{"compound": "LaAg4In", "space_group": "#216", "method": "DFT-PBEsol", "remark": "doubtful: the gap is so narrow that the bands may be crossed or inverted", "computed smallest direct gap [eV]": 0.640}
{"compound": "ordered Sn0.25Ge0.75S2", "space_group": "#81", "method": "DFT-HSE06", "computed smallest direct gap [eV]": 3.396}
{"compound": "NaAlSnS4", "space_group": "#82", "method": "DFT-HSE06", "computed smallest direct gap [eV]": 3.892}
{"compound": "β-cristobalite-type GeO2", "space_group": "#122", "system": "+1% isotropic strain within the (001) plane", "measured": "unstrained GeO2 (rutile, P42/mnm): band gap 4.6 eV (single crystal, spectroscopic ellipsometry)", "method": "DFT-HSE06", "computed smallest direct gap [eV]": 5.983}